Simulation summary

Task: estimate the PBEsol result for In5AlAs6 [P-4m2, tetragonal].
Answer: atomic volume 27.2 A^3/atom

Q: What does LDA give for Zn5S4Te [I-4m2, tetragonal]?
A: The atomic volume is 20.1 A^3/atom.

Task: estimate the r2SCAN result for PdNi3Si4 [Amm2, orthorhombic] (under biaxial strain of -1% in the (100) plane).
Answer: atomic volume 12.0 A^3/atom

Q: What does vdW-DF2 give for RhGa2In [I-4m2, tetragonal]?
A: The atomic volume is 20.0 A^3/atom.

Q: What does HSE06+D3 give for S [Cmcm]?
A: The atomic volume is 25.8 A^3/atom.
In experiments on S (Fddd), the volume is 26.15 Å³/atom (293 K, diffraction).

Q: What does PBEsol give for YAgZn [P-6m2, hexagonal]?
A: The atomic volume is 20.3 A^3/atom.

Task: estimate the SevenNet-l3i5 (machine-learned potential) result for Ru2Co [P63/mmc, hexagonal].
Answer: atomic volume 12.7 A^3/atom

Q: What does PBEsol give for TiNbW2N4 [Pmm2, orthorhombic]?
A: The atomic volume is 10.0 A^3/atom.

Task: estimate the r²SCAN+SOC result for BaBiAs [P21/m].
Answer: atomic volume 34.2 A^3/atom

Q: What does PBEsol give for chalcopyrite AgGaTe2 (under biaxial strain of +3% in the (110) plane)?
A: The atomic volume is 30.9 A^3/atom.
Measurements on unstrained AgGaTe2 (I-42d) find a volume of 29.51 Å³/atom (diffraction).

Task: estimate the r2SCAN result for epsilon-ZrH2 [I4/mmm].
Answer: atomic volume 9.1 A^3/atom
In the lab, it shows a volume of 9.09 Å³/atom (diffraction).

Q: What does HSE06 give for Ga2In3As3Sb2 [Imm2, orthorhombic]?
A: The atomic volume is 28.6 A^3/atom.

Task: estimate the r²SCAN+rVV10 result for HfTiMoPt [P4mm, tetragonal].
Answer: atomic volume 16.7 A^3/atom

Task: estimate the PBEsol result for ZnCdSe2 [Pmc21, orthorhombic].
Answer: atomic volume 25.1 A^3/atom

Q: What does PET-MAD-S 1.6 (machine-learned potential) give for Hg2STe [P3m1, trigonal]?
A: The atomic volume is 30.7 A^3/atom.

Task: estimate the MACE-MPA-0 (machine-learned potential) result for IrWO5 [Amm2].
Answer: atomic volume 13.7 A^3/atom

Q: What does r2SCAN give for damiaoite (PtIn2) (under biaxial strain of +2.4% in the (111) plane)?
A: The atomic volume is 22.4 A^3/atom.
Experiment gives unstrained PtIn2 (Fm-3m) a volume of 21.37 Å³/atom (diffraction).

Task: estimate the vdW-DF2 result for Mg3ZnO4 [Pmmm, orthorhombic] (under biaxial strain of +1.2% in the (001) plane).
Answer: atomic volume 10.4 A^3/atom

Task: estimate the PBEsol+D3 result for Cs2TeCl4Br2 [I4/mmm, tetragonal].
Answer: atomic volume 31.9 A^3/atom

Task: estimate the GFN1-xTB (tight binding) result for In2Ga3As4Sb [R3m, rhombohedral] (under biaxial strain of -1% in the (0001) plane).
Answer: atomic volume 25.6 A^3/atom

Task: estimate the HSE06 result for alpha-ThSi2-type LaGe2 [I41/amd, tetragonal].
Answer: atomic volume 23.9 A^3/atom

Q: What does r²SCAN+SOC give for Sc2BiS4 [C2/m, monoclinic]?
A: The atomic volume is 24.5 A^3/atom.

Q: What does PBEsol give for ScInN2 [Amm2]?
A: The atomic volume is 11.9 A^3/atom.

Q: What does r2SCAN give for Ge4S7O [P1]?
A: The atomic volume is 23.2 A^3/atom.

Q: What does PBEsol give for La2SnPbO2 [P4mm, tetragonal]?
A: The atomic volume is 23.1 A^3/atom.

Task: estimate the r2SCAN result for LiLuPtSn [F-43m, cubic].
Answer: atomic volume 18.1 A^3/atom

Q: What does CHGNet 0.3.0 (machine-learned potential) give for zinc-blende AlAs [F-43m] (-3% uniaxial strain along [110])?
A: The atomic volume is 23.4 A^3/atom.
In the lab, unstrained AlAs (F-43m) shows a volume of 22.67 Å³/atom (diffraction).

Task: estimate the GAM result for Ti3Ir2AgGaAl2 [Amm2, orthorhombic].
Answer: atomic volume 15.6 A^3/atom

Task: estimate the HSE12+SOC result for LaGaSi [Pmmm, orthorhombic].
Answer: atomic volume 22.3 A^3/atom

Q: What does PBEsol give for CaInO2Br [C2/m, monoclinic]?
A: The atomic volume is 18.7 A^3/atom.

Q: What does HSE06 give for Pb4Se3Te [R-3m]?
A: The atomic volume is 30.6 A^3/atom.

Task: estimate the PET-OMAD-S (machine-learned potential) result for B2Al3N3P2 [R3m, rhombohedral].
Answer: atomic volume 11.2 A^3/atom